DFT results

With AM05, we obtain for Ba3In2Zn in P4/mmm an atomic volume of 35 Å^3/atom. Calculations on ZrWSe3Te in P3m1 (pressure: 4 GPa) with HSE06 hybrid DFT yield a theoretical band gap of 0.0 eV. With DFT-LDA, we obtain for Y3GaN in Pm-3m a lowest ω_opt(Γ) (< 0 if imaginary) of 110.5 cm⁻¹. Calculations on Fr4Au4Se3S in Imm2 with r2SCAN meta-GGA yield a theoretical band gap of 1.9 eV. With DFT (PBEsol), we obtain for Na2GeBr4 in Cmmm (remark: without LO-TO splitting) a top zone-centre optical mode of 198 cm⁻¹. With MS1, we obtain for MgGeP2 in I-42d (+0.75% shear strain between [100] and [001]) a strain energy of 0.202 meV/atom and a σ_shear of 0.420 GPa. Calculations on TiRu5 in Cmmm with HSE06 hybrid DFT yield a lowest ω_opt(Γ) (< 0 if imaginary) of 92.73 cm⁻¹. Calculations on BaPb2O3 in Immm with AM05 yield a theoretical direct band gap of 1.037 eV. When unstrained HfSiO4 (I41/amd) is measured, the highest zone-centre phonon is 1018 cm⁻¹ (Raman spectroscopy). Calculations on hafnon (hafnium orthosilicate) (under biaxial strain of +1% in the (110) plane) with HSE06 hybrid DFT (remark: without LO-TO splitting) yield a top zone-centre optical mode of 1015 cm⁻¹. Calculations on Ag2ZnSiS4 in Pmn2_1 (under biaxial strain of -2% in the (001) plane) with PET-OMat-S (machine-learned potential) yield a strain energy of 5.742 meV/atom and an average in-plane stress (σxx + σyy)/2 (tensile > 0) of -2.234 GPa. With r²SCAN-L, we obtain for MgSc2In in Fm-3m a D(E) averaged from about 0.2 eV below to about 0.2 eV above EF of 0.817 states/eV per atom and a Fermi-surface average of vF of 2.545 10⁵ m/s. Calculations on Ti2VC2Si in P-6m2 with PET-MAD-S 1.6 (machine-learned potential) yield an atomic volume of 11 Å^3/atom. Calculations on Fe2GaC in C2/m with DFT (PBEsol) (remark: not the ground state; doubtful: it relaxed to a cell whose proportions differ from the given one's by over 8%) yield a longitudinal sound velocity vl (polycrystalline) of 5.967 km s⁻¹, a polycrystalline transverse sound velocity of 2.734 km s⁻¹ and a Debye temperature from elastic constants of 421.7 K. With r2SCAN meta-GGA, we obtain for Sr6TiO8 in Fm-3m a density of 4.626 g cm⁻³, a mean nearest-neighbour (NN) spacing of 2.286 angstrom, a lattice parameter a of 10.02 angstrom and a mean Ti-site bond distance (CN = 6) of 2.035 angstrom. With DFT (PBEsol), we obtain for Mg2Zn2S3Te in P3m1 (pressure: 4 GPa) (remark: without LO-TO splitting) a top zone-centre optical mode of 419 cm⁻¹. Calculations on CuAgGa2O4 in P2/m with PET-OMAD-S (machine-learned potential) yield a Voigt–Reuss–Hill shear modulus of 48.42 GPa, an E_VRH of 131.5 GPa, an ω_max(Γ) of the simulation cell of 664.2 cm⁻¹, an enthalpy of mixing ΔH_mix from the R-3m end members CuGaO2 and AgGaO2 of 14.46 meV/atom, a Poisson's ratio (Hill) of 0.358 and a longitudinal sound velocity vl (polycrystalline) of 5.671 km s⁻¹. With r2SCAN meta-GGA, we obtain for MgHfAg4 in Cmmm a lattice parameter a of 4.904 angstrom, a length of lattice vector b of 8.906 angstrom, a c of 4.934 angstrom, a density of 9.776 g cm⁻³, a mean nearest-neighbour (NN) spacing of 2.864 angstrom and an average distance between Hf and its 10 nearest neighbours of 2.890 angstrom. With r2SCAN meta-GGA, we obtain for Ag3BiS2Te2 in C2 a D(E) averaged from about 0.2 eV below to about 0.2 eV above EF of 0.530 states/eV per atom. Calculations on Ba2SrAl2As4 in C2/m with DFT (PBEsol) (remark: without LO-TO splitting) yield a top zone-centre optical mode of 364 cm⁻¹. With BEEF-vdW, we obtain for GdCu4In in F-43m an atomic volume of 17 Å^3/atom. Calculations on Al4PAsSb2 in I-4 with PET-MAD-S 1.6 (machine-learned potential) yield a bulk modulus of 60 GPa. Calculations on Mg4RhAg in P4/mmm with DFT (PBEsol) (remark: without LO-TO splitting) yield a top zone-centre optical mode of 338 cm⁻¹. With TPSSh, we obtain for CuInI4 in I-4 a theoretical direct band gap of 2.143 eV. With Stillinger-Weber (force field), we obtain for Cd3Hg2SeTe4 in R3m (under biaxial strain of -2.4% in the (10-10) plane) a lowest ω_opt(Γ) (< 0 if imaginary) of 25.71 cm⁻¹.